Computed values

* hexagonal MgMn₆Sn₆ (space group P6/mmm): HSE06 mean density of states in a window of roughly ±0.4 eV centred on E_F 0.438 states/eV per atom, electron spin polarization in an energy window around E_F -50.23 %, maximum atom-resolved spin moment 3.704 μ_B; vs lab value: ordered moment = 2.32 μB (powder, for Mn, 2 K, neutron diffraction)
* tetragonal Pd₅Zn₄Al (space group P4/mmm), (110) facet, t_film = 6.6 Å: BEEF-vdW vacuum work function 4.87 eV
* HfZr5S2Se10 (space group P1): vdW-DF-cx (remark: doubtful: it includes the strain energy of another functional's geometry) enthalpy of formation -1.49 eV atom⁻¹
* triclinic ordered InSe₀.₅S₀.₅ (space group P1): r2SCAN+D4 (remark: doubtful: it includes the strain energy of another functional's geometry) excess enthalpy over a mechanical mixture of C2/m InSe and C2/m InS 5.507 meV atom⁻¹
* monoclinic Pt₃NiAl₂ (space group C2/m), Ag atom occupying a Pt lattice site (Ag_Pt) (next to 6 Al, 2 Ni and 4 Pt), 1/18 substitution: PBEsol mean density of states in a window of roughly ±0.4 eV centred on E_F 0.389 states/eV per atom
* cubic IrO₂ (space group Pa3̄), Ge atom occupying an O lattice site (Ge_O), 1/32 substitution: HSE06 mean density of states in a window of roughly ±0.4 eV centred on E_F 0.464 states/eV per atom
* hexagonal Be₂Hf (space group P6/mmm), Nb atom occupying a Hf lattice site (Nb_Hf), 1/12 substitution: r²SCAN substitution energy -0.02 eV
* cubic AuCuSi (space group F4̄3m), Co atom occupying a Cu lattice site (Co_Cu), 1/8 substitution: HSE12s mean density of states in a window of roughly ±0.4 eV centred on E_F 0.308 states/eV per atom
* orthorhombic RhSb (space group Pnma), (001) facet, t_film = 6.3 Å: vdW-DF3-opt1 (remark: doubtful) vacuum work function 4.72 eV
* tetragonal Hf₆FeNi (space group I4/mmm), (100) facet, t_film = 11.2 Å: HSE06 (remark: doubtful: it includes the strain energy of another functional's geometry) surface energy σ 1.77 J m⁻²
* tetragonal ordered Mg₀.₂Zn₀.₈Zr (space group P4/mmm): r²SCAN mean density of states in a window of roughly ±0.2 eV centred on E_F 0.369 states/eV per atom
* TiRu2Al (space group P4/mmm), (110) surface, 8.5 Å film: LDA (remark: doubtful: it includes the strain energy of another functional's geometry) surface energy σ 2.77 J m⁻²